HSEsol gives an isolated sheet of ordered HfS0.5SeTe0.5 an EA of 4.77 eV. LDA predicts that the (001) surface plane of B1 HoN (4.8 Å film) has a net magnetic moment μ of 1.99 μB/atom. PBEsol gives HfIrSi2 in Pmn2_1 (remark: doubtful: it includes the strain energy of another functional's geometry) an enthalpy of formation of -0.71 eV per atom. PBE predicts that the (100) surface plane of InBi in P4/nmm (14.9 Å film) has an average nearest-neighbor distance of 3.126 Å, a film thickness t from the outermost nuclear positions of 12.29 Å and a minimum interatomic distance of 3.099 Å. r2SCAN predicts that a chlorine substitutional on oxygen (ClO) (site 3 of 3) in Li3AsO4 in Pmn2_1 (1 in 16) has a substitution energy of 3.53 eV. r2SCAN predicts that rock-salt NaI has a cell volume per atom of 33.7 Å³/atom. In experiments on it, the volume is 33.90 Å³/atom (diffraction). PET-OMAD-S (machine-learned potential) gives a neutral magnesium-on-cadmium antisite (MgCd) in ordered Mg0.5Cd0.5S0.5Se0.5 in Pmm2 (32-atom cell, from the pure elements) an E_form of -1.43 eV. PBEsol predicts that a neutral antimony-on-titanium antisite (SbTi) in TiSb2 in I4/mcm (24-atom cell) has an electronic density of states near the Fermi level (within about 0.4 eV) of 0.464 states/eV per atom.